Formula & Space group & System & Functional & Remark & Result & measured \\
\hline
LiGeTaO5 & C2/c & +2.4% uniaxial strain along [010], other dimensions held & PBEsol & - & computed lowest direct band-gap energy E$_{dir}$ 3.774 eV & - \\
trigonal ordered InSe$_{0.25}$S$_{0.75}$ & P3m1 & - & PET-OMat-S+D3(BJ) (machine-learned potential) & without LO-TO splitting & highest phonon wavenumber at q = 0 (without LO–TO splitting) 284 cm⁻¹ & - \\
WSSe & - & ultrathin sheet & GFN1-xTB (tight binding) & - & conduction-band effective mass 0.43 m₀ & - \\
trigonal InGa$_2$PAs$_2$ & P3m1 & - & LDA & - & elastic tensor component C$_{44}$ 34.39 GPa; isotropic Poisson ratio (VRH) 0.268; Vickers hardness (empirical model) 5.900 GPa; polycrystalline P-wave velocity 4.849 km/s; polycrystalline shear wave velocity 2.731 km/s; Debye temperature from elastic constants 318.1 K & - \\
Cd4SeTe3 & P3m1 & +2% biaxial strain in the (0001) plane, other dimensions held & PBE & without LO-TO splitting & highest phonon wavenumber at q = 0 (without LO–TO splitting) 166 cm⁻¹ & - \\
BaSrRuTiO6 & F-43m & - & PBE & - & formation energy per atom -2.46 eV per atom & - \\
monoclinic HfZrTi$_2$S$_8$ & Pm & - & PBEsol & - & calculated density 4.732 g/cc; average nearest-neighbor distance ⟨d$_{NN}$⟩ 2.465 Å; lattice parameter a 6.392 Å; lattice parameter b 3.647 Å; length of lattice vector c 9.850 Å; β (conventional cell) 108.1 ° & - \\
rock-salt SrTe & Fm-3m & -1.2% biaxial strain in the (111) plane & PBE+D3 & - & computed lowest direct band-gap energy E$_{dir}$ 2.309 eV & unstrained SrTe (Fm-3m): smallest direct gap 3.6 eV (optical spectroscopy) \\
tetragonal ordered Zr$_{0.5}$Ti$_{0.5}$S$_2$ & P$\bar{4}$m2 & - & LAK & doubtful: it includes the strain energy of another functional's geometry & formation energy per atom -1.32 eV per atom & - \\
rhombohedral Mg$_3$Au$_3$GaSb & R3m & on the lattice of Ag3Au3GaSb & PBEsol & - & density of states N(E) averaged over approximately E$_F$ ± 0.2 eV 0.295 states/eV per atom & - \\
monoclinic ordered Sc$_{0.5}$In$_{0.5}$N & Pm & - & PBEsol & - & calculated density 6.591 g/cc; average nearest-neighbor distance ⟨d$_{NN}$⟩ 2.248 Å; lattice parameter a 5.591 Å; lattice parameter b 3.237 Å; length of lattice vector c 7.842 Å; β (conventional cell) 90.17 ° & - \\
hexagonal Na$_2$TeO & P$\bar{6}$m2 & at 5 GPa & PET-MAD-S 1.6 (machine-learned potential) & - & average volume per atom 18.0 Å³/atom & - \\